When the (010) surface of Ba2Ge in Pnma (5.5 Å film) is calculated with PBE, the work function is 2.04 eV. When Ti4NbN5 in I4/m is calculated with PET-MAD-S 1.6 (machine-learned potential), the volume is 9.8 Å³ per atom. Experimentally, Bi2Se3 (tetradymite-type layered, R-3m) has an optical gap of 0.63 eV (few layers, film, 3 layers, optical absorption). We ran HSE06@PBE on a 2D slab of rhombohedral bismuth(III) selenide (2 layers) and found that its theoretical band gap is 0.99 eV. When a neutral Zr vacancy in Hf3ZrN4 in Cmmm (under +0.75% of biaxial strain in the (001) plane ({110} on the underlying cubic axes), 32-atom cell, from the pure elements) is calculated with SevenNet-0 (machine-learned potential), the defect formation energy is 2.12 eV. When selenium on the fluorine site in H4PF in P63mc (1 in 6) is calculated with LDA, the net spin moment of the cell is 1 μB and the largest spin moment on one atom is 0.902 μB. We ran LDA on the (100) surface plane of AgNiIn in I4mm (7.9 Å film) and found that its density of states within about 0.2 eV of the Fermi level is 0.573 states/eV per atom. We ran LDA on a 2D slab of LaScTe3 in P3m1 (1 layer) and found that its theoretical band gap is 0.73 eV. When the (110) surface plane of iron in Fm-3m (9.6 Å film) is calculated with WC (remark: doubtful), the density of states within about 0.2 eV of the Fermi level is 1.918 states/eV per atom. We ran AM05 on a neutral Hf vacancy in TiHfCN in R3m (64-atom cell, from the pure elements) (remark: doubtful: it includes the strain energy of another functional's geometry) and found that its defect formation energy is 6.00 eV. When Ga2LuAlO6 in R3 is calculated with PBEsol, the transverse speed of sound in a polycrystal is 3.467 km/s and the elastic Debye temperature is 531.5 K. When Ge4SnSiN8 in Pm is calculated with PET-MAD-S 1.6+D3(BJ) (machine-learned potential), the energy of formation is -0.29 eV per atom. As measured, bulk CoTe2 (Pnnm) has a band gap of 0 eV (a metal, no gap). When the (110) surface of CoTe2 in Pa-3 (6.7 Å film) is calculated with PBE, the theoretical band gap is 0.00 eV.